1. Na2ZnSn2S6 (Fdd2): vdW-DF3-opt2 lattice constant a 13.029 Å, lattice constant b 23.512 Å, lattice constant c 7.235 Å [measured: a = 12.951, b = 23.58, c = 7.285 Å (293 K, diffraction, on the paper's own axes)]
2. double perovskite Ba2MgWO6: DFT (r2SCAN) (remark: the highest of several) LO phonon at Γ 702 cm⁻¹
3. La4Cu6MnS10 (P-1), at the r²SCAN equilibrium geometry: PBE0 calculated band gap 3.19 eV
4. NaBa2Cu3S5 (C2/m): revTPSS formation energy -1.04 eV/atom
5. Fe2B2O5 (P-1), after r2SCAN+U structural relaxation: r2SCAN0 calculated least direct gap 4.99 eV [measured: band gap 3.6 eV (absorption edge from diffuse reflectance)]
6. olivine-type Tm2ZnS4: DFT (LDA) (remark: 4f levels left out) calculated band gap 2.04 eV [measured: band gap 3.6 eV (olivine type)]
7. ZrPt (Cmcm): vdW-DF-cx volume 18.8 Å³/atom [measured: ZrPt (Pm-3m): volume 18.13 Å³/atom (diffraction)]
8. Ag7PbP3S12 (P21/c): revPBE (remark: it relaxed far from the starting structure) lattice constant a 11.152 Å, lattice constant b 10.381 Å, lattice constant c 22.632 Å, cell angle β 120.11 degrees
9. RhPb (P6/mmm): DFT (r2SCAN) cohesive energy 4.25 eV per atom
10. orpiment (As2S3) (P21/c): r2SCAN0 lattice constant a 4.543 Å, lattice constant b 10.191 Å, lattice constant c 12.092 Å, cell angle β 111.65 degrees [measured: a = 4.263, b = 9.606, c = 12.184 Å (monoclinic alpha (orpiment), 300 K, P21/c setting, synchrotron powder XRD, on the paper's own axes)]
11. beta-NiAl: revPBE bulk modulus 153 GPa [measured: bulk modulus 166 GPa]
12. Ba2ZrS4 (I4/mmm): hybrid DFT (HSE06) lattice constant a 4.973 Å, lattice constant c 15.743 Å [measured: a = 4.854, c = 15.911 Å (single crystal, 100 K, single-crystal X-ray diffraction)]
13. Ba3MgNb2O9 (P-3m1): PBE+D3 electronic permittivity 4.86
14. red lead (Pb3O4): revPBE+D3 lattice constant a 8.877 Å, lattice constant c 6.717 Å [measured: a = 8.815, c = 6.563 Å (tetragonal)]
15. TiRh3 (Pm-3m): optB86b-vdW lattice constant a 3.822 Å [measured: a = 3.821 Å (AuCu3 type)]
16. Ca4LaO(BO3)3 (Cm): DFT-PBE volume 13.2 Å³/atom [measured: volume 13.01 Å³/atom (diffraction)]
17. NiCO3 (R-3c): hybrid DFT (HSE06) spin moment of Ni 1.74 μB [measured: ordered moment 1.9 μB (for Ni, at 4.5 K, by neutron diffraction, on a powder)]
18. permingeatite (Cu3SbSe4): DFT-PBE volume 23.4 Å³/atom [measured: volume 22.59 Å³/atom (diffraction)]
19. MnP-type NiSi (Pnma): vdW-DF-cx volume 11.9 Å³/atom [measured: volume 12.15 Å³/atom (diffraction)]
20. magnetoplumbite (PbFe12O19): DFT-PBE formation energy -1.24 eV/atom
21. BaMnF4 (Cmc21): r2SCANh (remark: in its own antiferromagnetic order) magnetic moment 0.00 μB/atom
22. corundum-type V2O3 (R-3c): r2SCAN+U spin moment of V 1.46 μB [measured: ordered moment 1.2 μB (for V)]
23. SrB4O7 (Pmn21): DFT (r2SCAN) formation energy -2.81 eV/atom [measured: formation enthalpy -3332.6 kJ/mol (orthorhombic, 298 K)]
24. Heusler Rh2MnSn (Fm-3m): AM05 spin moment of Rh 0.00 μB, spin moment of Mn 3.62 μB
25. RbSb (P212121), geometry optimized at the r²SCAN+rVV10 level: DD-RSH-CAM with spin-orbit coupling calculated band gap 1.36 eV [measured: band gap 0.88 eV]
26. Mn3Al2Si3O12 (Ia-3d): revPBE+D3 (remark: D3 may have made this false) formation energy -2.45 eV/atom [measured: formation enthalpy -5686.9 kJ/mol (spessartine, 298 K)]
27. half-Heusler MnPtSn (F-43m): DFT (r2SCAN) cohesive energy 4.59 eV per atom
28. Pd2Si (P-62m): rev-vdW-DF2 lattice constant a 6.489 Å, lattice constant c 3.514 Å [measured: a = 6.49, c = 3.45 Å (C22 type)]
29. orthorhombic ZnAs, at the r²SCAN equilibrium geometry: PBE0 calculated band gap 1.46 eV [measured: band gap 0.9 eV (diffuse reflectance)]
30. C15 LaRh2 (Fd-3m): SCAN volume 18.4 Å³/atom [measured: volume 18.63 Å³/atom (diffraction)]
31. Mo2S3 (P21/m): PBE+D3 magnetic moment 0.00 μB/atom
32. chalcopyrite LiInTe2 (I-42d): hybrid DFT (HSE06) lattice constant a 6.469 Å, lattice constant c 12.667 Å [measured: a = 6.398, c = 12.46 Å]